When cubic Rb2AgPdCl6 (space group Fm-3m) is calculated with r²SCAN+rVV10, the average volume per atom is 25 A^3/atom.
We ran r2SCAN on Li3SbO4 (space group P-1) and found that its modulus of elasticity in shear is 51.5 GPa and its Young's modulus is 122 GPa.
We ran PBE on orthorhombic K2HfSe3 (space group Cmc2_1) and found that its average volume per atom is 33 A^3/atom.
When tetragonal RbZn4As3 (space group P4/mmm) is calculated with r²SCAN+rVV10, the mass per unit volume is 5.42 g/cm³, the energy above the convex hull of competing phases is -18 meV per atom and the cohesion energy is 2.48 eV per atom.
When tetragonal CeAsSe (space group P4/nmm) is calculated with r2SCAN, the maximum magnetic moment on an individual atom is 0.84 μB and the spin polarization ratio at the Fermi energy (absolute value) is 0.0 %.
We ran r²SCAN+rVV10 on tetragonal BaSrTcO4 (space group P4/nmm) and found that its magnetic moment is 0.0 μB/atom.
We ran r2SCAN on rhombohedral CaHfO3 (space group R3c) and found that its formation energy from the elements is -3.6 eV per atom. Experimentally, CaHfO3 (Pnma) has a formation enthalpy of -425.1 kcal/mol (298 K).
When monoclinic NaBH4 (space group Cc) is calculated with PBE, the average volume per atom is 11 A^3/atom.
We ran HSE06 on rhombohedral Bi2SeS2 (space group R-3m) and found that its calculated electronic band gap is 1.4 eV.
We ran HSE06 on tsumoite (BiTe) and found that its calculated electronic band gap is 0.0 eV.
We ran r²SCAN+rVV10 on monoclinic Cr2PoO6 (space group C2/c) and found that its calculated smallest direct gap is 0.59 eV.
When tetragonal CuZn2GaS4 (space group I-42m) is calculated with r2SCAN, the average volume per atom is 19 A^3/atom. In experiments on it, the volume is 19.03 Å³/atom (299 K, diffraction).